BaAgBi (P63/mmc) (-3% biaxial strain in the (11-20) plane) was studied in MACE-MPA-0 (machine-learned potential), where its elastic strain energy equals 11.60 meV/atom and its ⟨σ<sub>∥</sub>⟩ (tension positive) equals -1.959 GPa.
Zr<sub>3</sub>Ni<sub>4</sub>Ge<sub>2</sub>Si<sub>2</sub> (No. 71) (+1% isotropic strain within the (010) plane) was studied in r²SCAN, where its density of electronic states g(E) within roughly 0.4 eV on either side of the Fermi level equals 0.383 states/eV per atom, its elastic strain energy equals 3.114 meV/atom and its ⟨σ<sub>∥</sub>⟩ (tension positive) equals 3.272 GPa.
Sr<sub>2</sub>Zn<sub>3</sub>Al<sub>5</sub> (No. 115) (+3% isotropic strain within the (110) plane) was studied in PET-OMAD-S (machine-learned potential), where its atomic volume equals 21.4 Å³ per atom.
CoPd2 (Immm) (spins parallel) was studied in r²SCAN, where its magnetic moment equals 0.95 μB per atom.
Rh<sub>8</sub>Cu (No. 139) was studied in GFN1-xTB (tight binding), where its elastic tensor component C<sub>44</sub> equals 54.28 GPa, its Poisson's ratio (Hill) equals 0.361, its longitudinal sound speed in the polycrystalline material equals 4.654 km s⁻¹, its aggregate shear-wave velocity V<sub>S</sub> equals 2.173 km s⁻¹ and its Debye temperature from elastic constants equals 300.7 K.
Within r²SCAN, Ca<sub>2</sub>ZnWO<sub>6</sub> (No. 87) is found to have a calculated smallest valence-to-conduction band gap at the same k-point of 3.412 eV.
Within GGA-PBEsol, SrMn<sub>2</sub>N<sub>3</sub> (No. 63) is found to have an atomic volume of 13.5 Å³ per atom.
TiCo<sub>2</sub>P<sub>2</sub> (No. 139) was studied in GGA-PBEsol, where its density of electronic states g(E) within roughly 0.2 eV on either side of the Fermi level equals 0.708 states/eV per atom, its spin polarisation of the electronic states near the Fermi level equals 23.86 %, its highest spin magnetic moment among all atomic sites equals 0.365 μ_B, its MCA energy (positive for easy-axis anisotropy) equals 0.004 meV/atom, its E<sub>MCA</sub>/V (easy axis positive) equals 0.058 MJ/m³ and its μ<sub>orb</sub> of the most magnetic element equals 0.011 μ_B.
Within EAM (force field), Ni<sub>3</sub>CuAl<sub>6</sub> (No. 156) is found to have an incompressibility of 86 GPa.
Within PET-OMat-S (machine-learned potential), PdAu<sub>5</sub>Zn<sub>4</sub> (No. 65) is found to have a formation enthalpy of -0.27 eV/atom.
Within rVV10, C<sub>12</sub>H<sub>14</sub>N<sub>4</sub>O<sub>6</sub>Zn (No. 2) (at a pressure of 1 GPa) (remark: doubtful) is found to have a hole eff. mass (directional harmonic avg.) of 2.798 m_0.
Within r²SCAN, carbon disulfide (No. 136) (at a pressure of 0.5 GPa) (remark: doubtful) is found to have a hole eff. mass (directional harmonic avg.) of 1.017 m_0.
vanadium monoselenide (No. 194) ((10-10) in-plane biaxial strain of +2.4%, no out-of-plane cell relaxation) was studied in r²SCAN (remark: not the ground state), where its calculated bandgap equals 0.27 eV.
MoPt<sub>2</sub>Se<sub>5</sub>Te (No. 8) (+1.5% uniaxial deformation along [010]) was studied in r2SCAN+rVV10, where its elastic strain energy equals 1.794 meV/atom and its uniaxial stress σ (positive in tension) equals 1.721 GPa.
Ba<sub>3</sub>Be<sub>3</sub>As<sub>2</sub>PH<sub>3</sub> (No. 146) (+1.6% isotropic strain within the (10-10) plane) was studied in GGA-PBEsol, where its calculated smallest valence-to-conduction band gap at the same k-point equals 1.885 eV.
Within GGA-PBEsol, In3GaAl3P7 (R3m) (+2% biaxial strain in the (0001) plane, other dimensions held) is found to have a hole eff. mass (directional harmonic avg.) of 0.251 m_0, an elastic strain energy of 9.779 meV/atom and a ⟨σ<sub>∥</sub>⟩ (tension positive) of 3.396 GPa.
Within LDA, Hf2MnCo3 (P63/mmc) (remark: not the ground state) is found to have a density of electronic states g(E) within roughly 0.4 eV on either side of the Fermi level of 1.157 states/eV per atom and a highest spin magnetic moment among all atomic sites of 0.000 μ_B.
Zr<sub>5</sub>Al<sub>2</sub>C<sub>3</sub> (No. 166) was studied in r2SCAN+D3(BJ)-ATM, where its formation enthalpy equals -0.85 eV/atom.
Within r²SCAN, RuZrNbN2 (R3m) is found to have a cell parameter a of 3.134 angstrom, a cell parameter along the c axis of 21.98 angstrom, a calculated density of 8.345 g/cm3, a ⟨d<sub>NN</sub>⟩ of 2.142 angstrom, a shortest Ru–X distance (X in the first shell) of 2.020 angstrom and a maximum distance from Ru to its first-shell neighbors of 2.020 angstrom.
Within rVV10, MoNbSeTe<sub>3</sub> (No. 156) is found to have an atomic volume of 26.1 Å³ per atom.
Within GGA-PBEsol, Sb<sub>2</sub>S<sub>2</sub>Se (No. 109) is found to have a calculated density of 3.921 g/cm3, a ⟨d<sub>NN</sub>⟩ of 2.513 angstrom, a cell parameter a of 6.650 angstrom, a cell parameter along the c axis of 14.81 angstrom and an average Sb-site bond length (4 nearest neighbors) of 2.711 angstrom.
In7GaP5Sb3 (R3m) was studied in PET-MAD-S 1.6 (machine-learned potential) (remark: without LO-TO splitting), where its highest Γ-point phonon frequency equals 340 1/cm.
LiMg<sub>3</sub>Hf<sub>4</sub>Co<sub>6</sub> (No. 6) was studied in r²SCAN, where its average Li-site bond length (13 nearest neighbors) equals 2.776 angstrom.
Nb<sub>4</sub>B<sub>2</sub>PtSe (No. 187) was studied in optB88-vdW, where its density of electronic states g(E) within roughly 0.2 eV on either side of the Fermi level equals 0.479 states/eV per atom.
high-temperature tetragonal La<sub>2</sub>NiO<sub>4</sub> (applied [100]–[001] shear of +5.4%) was studied in vdW-DF-cx (remark: not the ground state), where its calculated bandgap equals 0.00 eV. In experiments on unstrained La2NiO4 (K2NiF4 type, I4/mmm), the band gap is 4.0 eV.
Rb2CrCl2Br2 (I4/mmm) (spins ferromagnetic) was studied in r²SCAN, where its density of electronic states g(E) within roughly 0.4 eV on either side of the Fermi level equals 0.143 states/eV per atom, its spin polarisation of the electronic states near the Fermi level equals 100 % and its highest spin magnetic moment among all atomic sites equals 3.585 μ_B.
Within GGA-PBEsol, MnFe<sub>3</sub>Co (No. 107) (same cell size and shape as MnFe<sub>3</sub>Pt) (remark: doubtful) is found to have a density of electronic states g(E) within roughly 0.2 eV on either side of the Fermi level of 0.864 states/eV per atom and a spin polarisation of the electronic states near the Fermi level of 51.81 %.
C<sub>3</sub>H<sub>20</sub>N<sub>4</sub>S<sub>10</sub> (No. 42) was studied in HSE06+D3(BJ), where its calculated bandgap equals 2.50 eV.
ordered RuSi<sub>0.5</sub>Ge<sub>0.5</sub> (No. 4) was studied in GGA-PBEsol, where its incompressibility equals 212 GPa.
Within PBEsol+DMFT, nickel ditelluride (No. 166) is found to have a largest persistent d-electron local moment in the paramagnet of 0.111 μ_B, a largest instantaneous d-electron local moment of 1.027 μ_B and a ratio of the quasiparticle effective mass to the band mass of 1.184.
Within OFR2, Ta<sub>2</sub>CrOs (No. 123) is found to have a calculated bandgap of 0.00 eV.
Cs<sub>4</sub>SnO<sub>4</sub> (No. 12) was studied in GGA-PBEsol, where its atomic volume equals 25.2 Å³ per atom. Measurements on Cs4SnO4 (P21/c) find a volume of 25.88 Å³/atom (diffraction).